Calculated properties

hcp Au (P63/mmc) by DFT (PBE) -> lattice constant a 2.913 Å, lattice constant c 4.905 Å; vs expt.: a = 2.9, c = 4.88 Å (diffraction)
vacancy-ordered double perovskite HfRb2Cl6 (No. 225) by DFT (r2SCAN) -> formation energy -2.3 eV per atom
B2 RuSc, (110) surface, slab thickness = 18.2 Å by DFT (LDA) (remark: doubtful: it includes the strain energy of another functional's geometry) -> surface energy 2.2 J/m²
In2Ga4P3Sb3 (Pmm2), Sn substituting for In, 1 in 4 by PBE+D3 (remark: doubtful: it includes the strain energy of another functional's geometry) -> substitution energy 0.7 eV
rhombohedral Al5P3As2 (No. 160), (11-20) surface, slab thickness = 4.0 Å by HSE03 -> ionization energy 6.2 eV
L12 Pt3Ag, (111) surface, slab thickness = 6.8 Å by PET-MAD-S 1.6 (machine-learned potential) -> surface energy 1.5 J/m²
delafossite CoPdO2, (11-20) surface, slab thickness = 8.4 Å by DFT (PBEsol) -> work function 4.6 eV; vs expt.: CoPdO2 (R-3m): work function = 7.8 eV (single crystal, (0001) face, scanning tunnelling microscopy)
Cd4SeS2Te (Pm) by Stillinger-Weber (force field) -> transverse speed of sound in a polycrystal 2.407 km/s, elastic Debye temperature 263.3 K